* cubic lead(II) fluoride in Fm-3m, No. 225, pressure: 2.5 GPa: PBE+D3(BJ) static dielectric constant 22.1; vs measured: PbF2 (cubic, Fm-3m) at ambient pressure: static permittivity 29.3 (temperature doubtful, printed as about 20 K)
* orthorhombic PrCo2Zn2 intermetallic in Cmcm, No. 63: GGA-PBE (remark: 4f levels left out) calculated gap between filled and empty bands at the mesh's k-points, which can be wider than the band gap (0 if under 0.1 eV) 0.00 eV
* tetragonal Ge1 O4 Si1 in P-42_1m, No. 113, (100) biaxial strain, ε∥ = +2.4%, ε⊥ = 0: GGA-PBEsol hole mass (harmonic mean over directions) 1.333 m_e, mean in-plane stress, positive in tension 14.70 GPa
* monoclinic gold indium iodide AuInI4 in C2/m, No. 12, pressure: 3 GPa: PBE+D3(BJ) volume 31.1 Å³ per atom
* monoclinic gallium scandium oxide Ga3ScO6 in Cm, No. 8, biaxial ε∥ = -1.2%, (001) plane: GGA-PBE volume 11.5 Å³ per atom
* W4Ta3 in I4mm: r²SCAN calculated band gap 0.00 eV
* orthorhombic Sr3Co8Tl2Sn intermetallic in Pnnm, No. 58: GGA-PBE magnetic moment 0.80 μB per atom
* rhombohedral indium chloride In5Cl9 in R-3c, No. 167, biaxial ε∥ = +1.2%, (0001) plane: LAK calculated band gap 3.28 eV
* tetragonal Ir5Sn7 intermetallic in I4mm, No. 107, -1.5% [001] uniaxial strain: revTPSS (remark: doubtful) density of states within about 0.4 eV of the Fermi level 0.360 states/eV per atom
* Hf2SnSiO8 in I-4m2: r2SCAN+D3(BJ)-ATM calculated band gap 4.23 eV
* cubic GeTiO3: GW (G0W0@LDA) (remark: doubtful: the step to a band edge, which was taken from another method's bands, may not hold here) calculated band gap 3.21 eV
* hexagonal Fe1 La2 P2 Se1 in P-6m2, No. 187: MACE-MPA-0 (machine-learned potential) elastic constant C11 52.99 GPa, elastic constant C12 30.49 GPa, elastic constant C13 36.91 GPa, elastic constant C33 102.0 GPa, elastic constant C44 -11.49 GPa
* monoclinic Co1 Ge1 Pt3 Si3 in Pm, No. 6, lattice parameters set to Pt3PdGeSi3 values: r²SCAN density of states within about 0.2 eV of the Fermi level 0.296 states/eV per atom
* cubic yttrium gallium carbide Y3GaC in Pm-3m, No. 221: PET-MAD-S 1.6 (machine-learned potential) formation energy -0.65 eV per atom
* tetragonal vanadium molybdenum carbide VMoC in I-4m2, No. 119: GGA-PBEsol volume 11.6 Å³ per atom
* Ga3SbTe6 in R3m: vdW-DF-cx formation energy -0.18 eV per atom
* monoclinic sodium scandium gold oxide NaSc2AuO4 in C2/m, No. 12, -1.6% [100] uniaxial strain: GGA-PBE volume 14.3 Å³ per atom
* V2SSe3, sheet, on the lattice of W2SSe3: GGA-PBEsol mean distance to the nearest neighbour 2.400 Å, height between the outermost atoms 3.245 Å, mean distance from the V site to its 6 nearest neighbours 2.438 Å
* cubic NiCu3 intermetallic in Pm-3m, No. 221: GGA-PBE (remark: doubtful) density of states within about 0.2 eV of the Fermi level 0.559 states/eV per atom, mean Fermi velocity 4.191 10⁵ m/s
* hexagonal As1 Br1 Ni2 in P-6m2, No. 187, pressure: 15 GPa: GGA-PBEsol volume 13.9 Å³ per atom
* monoclinic calcium magnesium oxide CaMgO4 in P2_1/c, No. 14: HSE06@PBE calculated band gap 5.85 eV
* monoclinic S1 Se6 Te1 W4 in Cm, No. 8: optB88-vdW calculated smallest direct gap 1.296 eV
* cubic barium calcium manganese oxide BaCaMn2O6 in Fm-3m, No. 225: GGA-PBE (remark: not the ground state) density 5.482 g/cm³, mean distance to the nearest neighbour 2.096 Å, lattice constant a 7.744 Å, mean distance from the Mn site to its 6 nearest neighbours 1.936 Å
* monoclinic dilead molybdate in C2/m, No. 12, -1% [010] uniaxial strain: LDA calculated smallest direct gap 2.664 eV
* cubic tin iron hydride Sn2FeH6 in Fm-3m, No. 225, lattice parameters set to Pb2FeH6 values: GGA-PBE mean distance to the nearest neighbour 1.847 Å, mean distance from the Sn site to its 12 nearest neighbours 2.628 Å
* rhombohedral tin cadmium fluoride SnCdF4 in R-3m, No. 166: GGA-PBEsol elastic Debye temperature 267.8 K
* aluminum: TPSS volume 16.1 Å³ per atom; vs measured: volume 16.60 Å³/atom (diffraction)
* Na2CO3 in C2/m, +3.6% biaxial strain in the (100) plane: GGA-PBE longest distance from Na to its first shell of neighbours 2.824 Å, strain normal to the (100) plane -2.046 %
* monoclinic hafnium zirconium nickel silicide Hf2ZrNiSi4 in Pm, No. 6, +1% [010] uniaxial strain: r²SCAN lattice constant a 5.102 Å, lattice constant b 3.790 Å, lattice constant c 6.832 Å, density 7.907 g/cm³, mean distance to the nearest neighbour 2.480 Å, shortest distance from Si to its first shell of neighbours 2.280 Å
* orthorhombic lanthanum scandium nitride LaSc3N4 in Cmmm, No. 65, P-1 ordered phase: GGA-PBE volume 13.3 Å³ per atom
* Mg2Hg3O5 in Imm2: BLYP calculated band gap 0.44 eV
* hexagonal NiAg intermetallic in P-6m2, No. 187: r²SCAN formation energy 0.35 eV per atom